Calculations on IrFeBi2O8 (Cmmm) with OFR2 yield a net spin moment of 0.44 μB per atom. With DFT-HSE06, we obtain for tetragonal Fe2WCSn (#123) a net spin moment of 0.84 μB per atom. Calculations on triclinic FeMn3Pd3 (#1) with DFT-r2SCAN yield a net spin moment of 0.00 μB per atom. Calculations on monoclinic FeCo4Ni8 (#12) with DFT-r2SCAN yield a net spin moment of 1.21 μB per atom. With HSE12s, we obtain for orthorhombic EuAg (#62) a net spin moment of 3.65 μB per atom. With DFT-r2SCAN, we obtain for monoclinic Fe10CoPd (#12) (+1% uniaxial deformation along [010]) a net spin moment of 2.49 μB per atom. Calculations on rhombohedral NpB2Ge (#166) with DFT (LDA) yield a net spin moment of 0.86 μB per atom. Calculations on trigonal V2MoO6 (#162) (lattice fixed to that of Ta2MoO6) with DFT-PBEsol yield a net spin moment of 0.44 μB per atom. Calculations on tetragonal VRuCoAl (#99) with DFT (LDA) yield a net spin moment of 0.00 μB per atom. Calculations on orthorhombic Ti2NbCo3 (#38) with DFT-PBEsol yield a net spin moment of 0.46 μB per atom. Calculations on TiV2Ta3Ge3 (Amm2) with DFT-PBEsol yield a net spin moment of 0.25 μB per atom. With DFT-HSE06, we obtain for CrIr3 (Pm-3m) (+1.5% uniaxial strain along [111]) (remark: doubtful) a net spin moment of 0.37 μB per atom. With MS0, we obtain for C4H12Br4CuN2 (C2/c) (at 3 GPa) a net spin moment of 0.04 μB per atom. With AM05, we obtain for tetragonal La2Fe2O3S2 (#139) (↑↓↑↓ spin stacking of (101) planes) a net spin moment of 0.00 μB per atom. Calculations on rhombohedral KReBr6 (#148) with DFT-PBEsol yield a net spin moment of 0.25 μB per atom. Calculations on monoclinic Co3NiAl2 (#8) with AM05 yield a net spin moment of 0.38 μB per atom. With DFT-PBEsol, we obtain for rhombohedral Mg4Co2NiZn (#166) a net spin moment of 0.04 μB per atom. Calculations on trigonal MgMnTeO6 (#149) (P = 6 GPa) with DFT-HSE06 (remark: not the ground state) yield a net spin moment of 0.33 μB per atom. With DFT-r2SCAN, we obtain for RuCo5Cu2 (Immm) (+1.5% shear strain between [001] and [100]) a net spin moment of 1.35 μB per atom. With optB86b-vdW, we obtain for tetragonal Mn2PbAl (#123) (remark: doubtful: the cells may differ in a second way, such as a distortion that only some of them made, so their differences needn't come from the stated change) a net spin moment of 1.48 μB per atom. With DFT-PBEsol, we obtain for orthorhombic PtCo4Ni3 (#25) a net spin moment of 1.13 μB per atom. Calculations on monoclinic Na2Li2IrO4 (#12) with PBEsol+SOC yield a net spin moment of 0.06 μB per atom. Calculations on tetragonal PuSi3 (#123) with HISS yield a net spin moment of 0.00 μB per atom. Calculations on 1T-CrTe2 (P-3m1) (on the lattice of NbTe2) with TPSS yield a net spin moment of 0.82 μB per atom. Experiment gives unstrained CrTe2 (P-3m1) a saturation moment per atom of 0.7 μB (magnetisation). Calculations on Nb6Co7 mu phase with DFT-PBEsol yield a net spin moment of 0.08 μB per atom. With DFT (LDA), we obtain for Fe7Sn (I4/mmm) a net spin moment of 1.76 μB per atom. With DFT-HSE06, we obtain for tetragonal PbCoS2 (#129) a net spin moment of 0.25 μB per atom. With vdW-DF, we obtain for monoclinic CrMn2I6 (#12) (+0.5% (001) biaxial strain) a net spin moment of 1.56 μB per atom. Calculations on L21 VCo2Sn with DFT (LDA) yield a net spin moment of 0.62 μB per atom. As measured, VCo2Sn (Fm-3m) has a saturation moment per atom of 0.302 μB (L2_1 Heusler). Calculations on La2FeZnO6 (R-3) with DFT-r2SCAN yield a net spin moment of 0.40 μB per atom. With DFT-PBEsol, we obtain for Fe3Co (Immm) (+1.5% biaxial strain in the (010) plane) a net spin moment of 2.35 μB per atom. In the lab, unstrained Fe3Co (phase not stated) shows a saturation moment per atom of 2.5 μB (approximate peak value of Fe-Co alloys near this composition). Calculations on LiMnI4 (P2/m) with PBEsol+SOC yield a net spin moment of 0.68 μB per atom.